Task: estimate the r2SCAN result for O-site N (N_{O}) in rhombohedral In₂O₃ (with 16.7% nitrogen) (remark: doubtful).
Answer: largest spin moment on one atom 0.578 μB

Task: estimate the PBE result for FeBi₂ScO₆ (R3, no. 146).
Answer: largest spin moment on one atom 4.138 μB

Q: What does PBEsol+U give for MnMgO₂ (C2/m, no. 12)?
A: The largest spin moment on one atom is 4.596 μB.

Experimentally, CrSBr (Pmmn) has an ordered moment of 3.09 μB (orthorhombic FeOCl-type, for Cr, 1.8 K, neutron powder diffraction).
Q: What does LDA give for CrSBr (Pmmn, no. 59)?
A: The largest spin moment on one atom is 3.139 μB.

Task: estimate the PBEsol result for MgMn4O6 (P-1).
Answer: largest spin moment on one atom 3.601 μB

Q: What does PBEsol give for a sheet of GeCrTe3?
A: The largest spin moment on one atom is 2.799 μB.

Q: What does HSE06 give for rutile VO2 (P42/mnm)?
A: The largest spin moment on one atom is 0.830 μB.

Task: estimate the vdW-DF-cx result for a nanosheet of Al₂CrMnO₄Cl₄ (Fmm2, no. 42) (1 layer thick).
Answer: largest spin moment on one atom 3.719 μB

Q: What does HSE06 give for V substituting for W in a sheet of WS2 (14.3% V)?
A: The largest spin moment on one atom is 0.733 μB.

Q: What does r2SCAN+rVV10 give for Ti2MnOs (Fm-3m)?
A: The largest spin moment on one atom is 1.720 μB.

Task: estimate the PBEsol result for CoFeTi₂O₆ (R3, no. 146).
Answer: largest spin moment on one atom 3.616 μB

When CoCl2 (rhombohedral, R-3m) is measured, the ordered moment is 3.1 μB (for Co, neutron diffraction).
Q: What does r2SCAN+rVV10 give for CoCl₂ (C2/m, no. 12)?
A: The largest spin moment on one atom is 2.597 μB.

Q: What does LDA give for a nanosheet of CdCl2-type NiI₂ (N = 4 layers) (remark: not the ground state)?
A: The largest spin moment on one atom is 1.157 μB.

Task: estimate the HSE06 result for SnVS₃Se (P2₁/m, no. 11).
Answer: largest spin moment on one atom 1.413 μB

Q: What does PBEsol give for SnTiNiCoO₆ (R3, no. 146)?
A: The largest spin moment on one atom is 2.545 μB and the energy of mixing from Ni2TiSnO6 and Co2TiSnO6 in the R3 structure is 8.042 meV/atom.

Q: What does PBE give for a film with its surfaces parallel to the (110) planes of TiO₂ (around 10 angstroms thick, outermost oxygen swapped out for sulfur)?
A: The largest spin moment on one atom is 0.264 μB.